Computed values

Crystal, Symmetry, Case, Method, Remark, Result, experiment
Co8FeRu5Ni2, I-42m, -, HSE12s, -, calculated bandgap energy 0.00 eV, -
TaNbCAs, P-3m1, -, rMS-RPBEl, -, "near-Fermi-level density of states (DOS, window half-width ≈ 0.4 eV) 0.329 states/eV per atom", -
MgLa2Y, I-4m2, "(100) slab, 9.9 Å thick layer", HISS, doubtful: it includes the strain energy of another functional's geometry, γ_surf 0.77 J m⁻², -
GeTe2, C2/c, "(001) surface, 17.2 Å film", DFT-r2SCAN, -, γ_surf 0.40 J m⁻², -
AgAlTeSe, I212121, -, DFT-PBEsol, -, ΔH_mix relative to AgAlTe2 (I-42d) and AgAlSe2 (I-42d) 14.73 meV atom⁻¹; orientationally averaged effective hole mass (harmonic average) 0.306 m₀, -
potassium hexafluoronickelate(IV), Fm-3m, "(111) slab, 14.0 Å thick layer", DFT-PBEsol, -, γ_surf 0.12 J m⁻², -
V2Ru, -, "thin (0001)-oriented layer, slab thickness ca. 13 Å, Miller indices {111} in the underlying cubic lattice, Ta substitution at the outermost V positions", DFT (LDA), -, "near-Fermi-level density of states (DOS, window half-width ≈ 0.2 eV) 0.815 states/eV per atom", -
Pd2B, Pnnm, -, DFT-r2SCAN, -, V/N 12.7 Å³/atom, volume = 12.47 Å³/atom (diffraction)
Nb3Al2C, P4132, "phosphorus-on-carbon substitution (P_C), 1-in-4 replacement", DFT-r2SCAN, -, substitution energy 0.28 eV, -
LaPdIn2, Cmcm, -, SevenNet-0 (machine-learned potential), doubtful: it relaxed to a cell whose proportions differ from the given one's by over 8%, V/N 24.4 Å³/atom, volume = 23.24 Å³/atom (diffraction)
Ti2CuAl4, R3m, -, PET-MAD-S 1.6 (machine-learned potential), -, bulk modulus 96 GPa, -
Pb3Sn2SeTe4, I4/mmm, -, DFT-PBEsol, -, formation energy per atom -0.36 eV/atom, -
Hf2Cr3Mn, R-3m, "neutral hafnium vacancy (V_Hf), 24-site supercell, all Δμ = 0 relative to the elemental phases", r2SCAN+rVV10, -, defect formation enthalpy ΔHf 5.39 eV, -
In6NPAs4, Pm, "tellurium-on-arsenic substitution (Te_As) (site 2 of 4), 1-in-8 replacement", DFT-HSE06, -, calculated gap between the highest occupied and lowest unoccupied levels 0.000 eV, -
CaMgAg4, F-43m, "gold-on-magnesium substitution (Au_Mg), 1-in-4 replacement", r2SCAN+D3(BJ), doubtful: it includes the strain energy of another functional's geometry, substitution energy -0.29 eV, -
ScPdCuSn, F-43m, "(110) slab, 6.8 Å thick layer", HSEsol, -, calculated bandgap energy 0.00 eV, -
Pd5ZnSe, P4/mmm, "copper-on-palladium substitution (Cu_Pd) (12-fold site), 1-in-20 replacement", DFT-PBEsol, -, "near-Fermi-level density of states (DOS, window half-width ≈ 0.4 eV) 0.326 states/eV per atom", -
NiZn2Al6, P-62m, "(10-10) slab, 17.9 Å thick layer", DFT-HSE06, doubtful: it includes the strain energy of another functional's geometry, γ_surf 0.86 J m⁻², -
Au4Ag7Sb, C2/m, "neutral silver vacancy (V_Ag) (site 2 of 4), supercell size: 36 atoms", DFT-HSE06, -, "near-Fermi-level density of states (DOS, window half-width ≈ 0.4 eV) 0.221 states/eV per atom", -
Co2Ag3Cu, P3m1, "(11-20) slab, 8.1 Å thick layer", DFT-r2SCAN, -, net spin moment 0.63 μB/atom, -
ZrCuSi2, P4/nmm, "neutral zirconium vacancy (V_Zr), supercell size: 32 atoms", DFT-r2SCAN, -, mean outward relaxation of the nearest neighbours around the defect -0.042 angstrom; maximum host-atom displacement 0.087 angstrom, -
MgPdAuZn5, C2/m, -, HSE12s+SOC, -, calculated bandgap energy 0.00 eV, -
FrMnBr3, P63/mmc, -, DFT-PBEsol, not the ground state; doubtful, orientationally averaged effective hole mass (harmonic average) 1.140 m₀, -
ordered AlAs0.5Sb0.5, I-42d, "gallium-on-aluminum substitution (Ga_Al), doped with 12.5% gallium", DFT (LDA), -, calculated widest band gap in the vicinity of the Fermi level 1.066 eV; calculated gap between the highest occupied and lowest unoccupied levels 1.066 eV, -
MgTl2CoF6, Fm-3m, "Fe substituting for Co, 1 in 4", DFT-HSE06, -, total spin magnetic moment of the cell 13 μB; max. atomic spin moment ms 3.737 μB, -
Y2ZnSn, P21/m, "(010) slab, 6.3 Å thick layer", BEEF-vdW, -, work function 3.65 eV, -
NaAl2TaO6, R-3, -, DFT-PBEsol, -, formation energy per atom -2.77 eV/atom, -
ScSbSeTe2, C2/m, "two-dimensional crystal, 2-layer slab", MS1, -, E_vac − E_VBM 5.23 eV, -
La3Y2Sn3, P63/mcm, "neutral tin vacancy (V_Sn), supercell size: 32 atoms", DFT-PBEsol, -, "near-Fermi-level density of states (DOS, window half-width ≈ 0.4 eV) 1.128 states/eV per atom", -
RbLiZnO2, C2/m, "S substituting for O (3-fold site), 8.33% S", DFT-HSE06, -, unit-cell edge length a 10.90 angstrom; lattice parameter b 3.460 angstrom; lattice parameter c 8.730 angstrom; mean distance between the dopant and its 3 nearest neighbours 2.395 angstrom; relative change in volume per atom 6.404 %, -
HfUN2, P4/mmm, -, DFT-r2SCAN, -, vt (polycrystal) 3.108 km/s; elastic-constant Debye temperature TD 439.6 K, -
PdNiZn5, P4/mmm, "neutral nickel on the zinc site (Ni_Zn) (14-fold site), supercell size: 28 atoms", DFT-HSE06, -, "near-Fermi-level density of states (DOS, window half-width ≈ 0.4 eV) 0.295 states/eV per atom", -